First-principles data

PBE predicts that Tm(OH)2Cl (space group P2_1/m) has a V/N of 11.9 Å³/atom. Measurements on Tm(OH)2Cl (P21/m) find a volume of 11.73 Å³/atom (140 K, diffraction).
r2SCAN0 predicts that θ-Al2O3 (space group C2/m) has a V/N of 9.2 Å³/atom. Measurements on it find a volume of 9.37 Å³/atom (diffraction).
r2SCAN+rVV10 predicts that Li7YbBi3 (space group I4mm) has a V/N of 21.3 Å³/atom.
r2SCAN+rVV10 gives SrIn2O4 (space group Fd-3m) a V/N of 15.0 Å³/atom. Experimentally, SrIn2O4 (Pnma) has a volume of 13.10 Å³/atom (diffraction).